alpha′-Ag3In (Pm-3m): calculated and measured properties

Lattice constant a: measured: 4.144 Å (diffraction) | calculated: r2SCAN meta-GGA 4.188 Å; DFT (PBEsol) 4.138 Å; DFT (PBE) 4.236 Å
Volume: measured: 17.79 Å³/atom (diffraction) | calculated: r²SCAN+D3(BJ) 17.96 Å³/atom; WC 18.06 Å³/atom; vdW-DF-C09 17.8 Å³/atom; PET-OMat-S (machine-learned potential) 19 Å³/atom; DFT (PBEsol) 17.73 Å³/atom; r2SCAN meta-GGA 18.36 Å³/atom; SCAN 18.11 Å³/atom; HSE12 18.62 Å³/atom; revTPSS 17.71 Å³/atom; DFT-LDA 17.11 Å³/atom; DFT (PBE) 19 Å³/atom; LAK 20.52 Å³/atom; RPBE 19.7 Å³/atom; r²SCAN+SOC 18.34 Å³/atom